First-principles data

formula	space group	system	theory	mean atomic volume [Å³ per atom]	measured
Li2AgSb	No. 63	+0.8% (001) biaxial strain	r²SCAN	21.0	unstrained Li2AgSb (F-43m): volume = 17.83 Å³/atom (diffraction)
ordered Mn2Ga0.5Al0.5B2	No. 12	-	CHGNet 0.3.0 (machine-learned potential)	9.4	-